Si3C in P-3m1 by PET-MAD-S 1.6 (machine-learned potential) => energy of formation 0.88 eV per atom
SnCuNi$_{2}$ in P$\bar{6}$m2, #187 by r²SCAN (remark: doubtful: it includes the strain energy of another functional's geometry) => energy of formation 0.17 eV per atom
BiCdSe$_{2}$Cl, nanosheet by PBEsol => mean electron mass 0.16 electron masses
CdMgLi$_{4}$O$_{4}$ in C2/m, #12 by PBEsol => volume 10.9 Å³ per atom
InGaAsBi in R3m by PBE => lowest optical phonon at the zone centre (negative if imaginary) 35.77 cm⁻¹
In2O3 in P-3m1 by PBEsol => shear modulus (Hill average) 28.27 GPa, Young's modulus (Hill average) 79.59 GPa, elastic constant C11 262.4 GPa, elastic constant C12 165.5 GPa, elastic constant C13 116.3 GPa [experimental value: In2O3 (phase not stated): Young's modulus = 160.03 GPa (film, 298 K, crystallised by plasma bombardment at -800 V bias, on glass, 30 nm indentation depth, nanoindentation)]
BeCd2HgSe4 in Pmm2 by LDA (remark: doubtful) => lowest optical phonon at the zone centre (negative if imaginary) 14.96 cm⁻¹
NiCo$_{4}$Si$_{10}$ in C2/m, #12, uniaxial [001] strain of +1.6% by PBE => volume 12.9 Å³ per atom
WTeO$_{6}$ in R$\bar{3}$, #148, +3% biaxial strain parallel to (0001), zero out-of-plane strain by PBE => static permittivity 38.0
As$_{2}$Te$_{3}$, nanosheet by HSE06@PBE => theoretical smallest direct gap 1.246 eV
InS, nanosheet, uniaxial ε = +1.2% along the shortest lattice translation by PBEsol => ionization potential 6.37 eV
MgTiO3 in Pm-3m by PBEsol => density 3.640 g/cm³, mean distance to the nearest neighbour 2.057 Å, lattice constant a 3.799 Å, mean distance from the Mg site to its 12 nearest neighbours 2.686 Å [experimental value: MgTiO3 (R-3): density = 3.85 g/cm³]
YSc2N3 in P-3m1, +2% biaxial strain in the (10-10) plane by PBEsol => theoretical band gap 0.00 eV
BiInS2Te in Imm2, at 4 GPa by PBE => theoretical smallest direct gap 0.540 eV
γ-CuBr by PBE => volume 23.7 Å³ per atom [experimental value: volume = 23.09 Å³/atom (diffraction)]
Sr2AgAuSb2 in P-6m2 by PET-OMat-S (machine-learned potential) (remark: without LO-TO splitting) => top optical phonon 153 cm⁻¹